DFT results

formula	symmetry	case	method	theoretical E_gap [eV]	measured
tetragonal La2 O2 Sb1	I4/mmm, tetragonal	-	HSE06	0.00	La2 O2 Sb1 (anti-ThCr2Si2 type tetragonal, I4/mmm): band gap 0.17 eV (film, optical absorption)
orthorhombic Ru1 Ti3	Immm, orthorhombic	ε_biax = -1% in the (001) plane	HSE06	0.00	-